First-principles data

* RbAgHfTe$_3$ (space group P2$_1$/m): HSE06 hybrid DFT computed direct gap E$_g$^dir 0.78 eV
* ZrP$_2$O$_7$ (space group R-3): r²SCAN+U computed direct gap E$_g$^dir 5.21 eV
* BaFe$_2$OS$_2$ (space group Pmmn): HSE06 hybrid DFT computed direct gap E$_g$^dir 2.96 eV
* NaBa4TlBi4 (space group I222): HSE06 hybrid DFT computed direct gap E$_g$^dir 0.55 eV
* BaMn$_2$(PO$_4$)$_2$ (space group R-3): r²SCAN+U computed direct gap E$_g$^dir 4.81 eV
* In2PaF7 (space group C2/c): HSE06 hybrid DFT computed direct gap E$_g$^dir 2.74 eV
* PdB2S4 (space group P42/mnm): HSE06 hybrid DFT computed direct gap E$_g$^dir 1.94 eV
* NaBaBO$_3$ (space group C2/m): PBE0 computed direct gap E$_g$^dir 6.23 eV, D$_{calc}$ 4.47 g/cc, energy relative to competing phases -46 meV per atom
* Na2ZnGeS4 (space group Pc): r²SCAN+rVV10 computed direct gap E$_g$^dir 3.02 eV
* VMnFeSi (space group F-43m): HSE06 hybrid DFT computed direct gap E$_g$^dir 1.12 eV
* SiCO$_4$ (space group I-4): HSE06 hybrid DFT computed direct gap E$_g$^dir 9.53 eV
* half-Heusler ZrNiSn (space group F-43m): HSE06 hybrid DFT computed direct gap E$_g$^dir 1.23 eV [measured: smallest direct gap 1.0 eV (half-Heusler, single crystal, optical reflectivity with Kramers-Kronig analysis)]
* Bi$_2$TcO$_5$ (space group C2/c): HSE06 hybrid DFT computed direct gap E$_g$^dir 2.44 eV, D$_{calc}$ 9.05 g/cc
* NaAg$_2$AlF$_6$ (space group Fm-3m): HSE06 hybrid DFT computed direct gap E$_g$^dir 4.83 eV
* K$_2$SrCaBi$_2$ (space group P-4m2): DFT (PBE) computed direct gap E$_g$^dir 0.81 eV
* InAlSnCl$_6$ (space group Pc): r2SCAN meta-GGA computed direct gap E$_g$^dir 3.72 eV, computed energy gap including spin-orbit interaction 3.55 eV
* TlAlF$_4$ (space group P4/mmm): HSE06 hybrid DFT computed direct gap E$_g$^dir 5.53 eV
* Cs2AuSb (space group Cmcm): HSE06 hybrid DFT computed direct gap E$_g$^dir 1.79 eV, D$_{calc}$ 5.62 g/cc, energy relative to competing phases -66 meV per atom
* HgF (space group I4/mmm): HSE06 hybrid DFT computed direct gap E$_g$^dir 3.68 eV
* HgPt$_2$Se$_3$ (space group R-3m): HSE06 hybrid DFT computed direct gap E$_g$^dir 0.85 eV
* Mn(BF$_4$)F (space group C2/c): r²SCAN+U computed direct gap E$_g$^dir 5.08 eV
* Cs2TlGaF6 (space group P-3m1): HSE06 hybrid DFT computed direct gap E$_g$^dir 5.89 eV
* BaAgAs (space group P-6m2): HSE06 hybrid DFT computed direct gap E$_g$^dir 0.93 eV, D$_{calc}$ 6.31 g/cc
* TmO(OH) (space group Pmn2$_1$): HSE06 hybrid DFT (remark: 4f levels left out) computed direct gap E$_g$^dir 6.44 eV